Ag [P-3m1]
functional: DFT (LDA)
shear elastic modulus: 32 GPa
E: 88 GPa
experiment: Ag (Fm-3m): shear modulus = 28.6 GPa; Ag (fcc, Fm-3m): Young's modulus = 75 GPa

Fe4Ga4B [P4/mcc]
functional: DFT-r2SCAN
shear elastic modulus: 37 GPa
E: 97 GPa

Cs2AuIn6 [I4/mmm]
functional: r²SCAN+rVV10
shear elastic modulus: 9 GPa
E: 24 GPa

ZnMoTeO6 [P21212]
functional: r²SCAN+rVV10
shear elastic modulus: 34 GPa
E: 88 GPa

MoTeO6 [Pc]
functional: r²SCAN+U
shear elastic modulus: 86 GPa
E: 190 GPa

Zn19Hf20N40 [Cm]
functional: DFT-r2SCAN
shear elastic modulus: 86 GPa
E: 224 GPa

Hf9TiSnO21 [P-1]
functional: DFT-r2SCAN
shear elastic modulus: 86 GPa
E: 222 GPa

Fe6Ni7Al14 [R-3]
functional: DFT-r2SCAN
shear elastic modulus: 104 GPa
E: 246 GPa

La2Sb [I4/mmm]
functional: r²SCAN+rVV10
shear elastic modulus: 30 GPa
E: 77 GPa

SrLaInS4 [Pnma]
functional: r²SCAN+rVV10
shear elastic modulus: 26 GPa
E: 68 GPa

NaLiTlMgSbSe4 [P63mc]
functional: r²SCAN+rVV10
shear elastic modulus: 20 GPa
E: 51 GPa

Cs2GeSe3 [C2/m]
functional: r²SCAN+rVV10
shear elastic modulus: 7 GPa
E: 17 GPa

LiNbO3-type zinc tin trioxide
functional: DFT-r2SCAN
shear elastic modulus: 84 GPa
E: 221 GPa

Be3WN4 [Pnma]
functional: DFT-r2SCAN
shear elastic modulus: 104 GPa
E: 263 GPa

GeNb5WSeS6 [Pm]
functional: DFT-r2SCAN
shear elastic modulus: 48 GPa
E: 122 GPa

CrB6O12 [R-3]
functional: r²SCAN+rVV10
shear elastic modulus: 29 GPa
E: 66 GPa

In7Ga8Al16IrO48 [P1]
functional: DFT-r2SCAN
shear elastic modulus: 69 GPa
E: 181 GPa

Nb2VS4 [P21/m]
functional: DFT-r2SCAN
shear elastic modulus: 52 GPa
E: 127 GPa

HfZrAl2C2N2 [R-3m]
functional: DFT-r2SCAN
shear elastic modulus: 137 GPa
E: 338 GPa

BiTaO3 [Fd-3m]
functional: DFT-r2SCAN
shear elastic modulus: 45 GPa
E: 123 GPa

ZrTiO4 (zirconium titanate) [P2/c]
functional: DFT-r2SCAN
shear elastic modulus: 87 GPa
E: 229 GPa
experiment: ZrTiO4 (alloy, Pbcn): Young's modulus = 161 GPa (impulse excitation on ceramics of several porosities)

K2MoO3(SO4) [Cc]
functional: DFT-r2SCAN
shear elastic modulus: 12 GPa
E: 30 GPa

Mg12Ni23VO36 [Cm]
functional: r²SCAN+U
shear elastic modulus: 117 GPa
E: 292 GPa

BiAsTe3 [P21/m]
functional: r²SCAN+rVV10
shear elastic modulus: 14 GPa
E: 37 GPa

LiCa2Si3 [Fmmm]
functional: DFT-r2SCAN
shear elastic modulus: 40 GPa
E: 95 GPa

Sc3HfC3 [I4132]
functional: r²SCAN+rVV10
shear elastic modulus: 100 GPa
E: 238 GPa

LaPd3Si2 [P6/mmm]
functional: DFT-r2SCAN
shear elastic modulus: 44 GPa
E: 120 GPa

Zr3Hg2CN [R3m]
functional: DFT-r2SCAN
shear elastic modulus: 64 GPa
E: 166 GPa

Hf3TiC4 [R-3m]
functional: DFT-r2SCAN
shear elastic modulus: 190 GPa
E: 454 GPa

TmCu3I3Cl3 [P-31m]
functional: DFT-r2SCAN
shear elastic modulus: 6 GPa
E: 17 GPa

K2Zr3N4Te [P4/nmm]
functional: DFT-r2SCAN
shear elastic modulus: 32 GPa
E: 84 GPa

TlTaF6 [Ia-3]
functional: DFT-r2SCAN
shear elastic modulus: 5 GPa
E: 14 GPa